{"formula": "KAuPSe3", "sg": "C2/m", "case": "+1.2% uniaxial strain along [100]", "xc": "ωB97X", "calculated band gap [eV]": 6.52, "experiment": "unstrained KAuPSe3 (C2/m): band gap = 1.93 eV (powder, 295 K, diffuse reflectance absorption edge)"}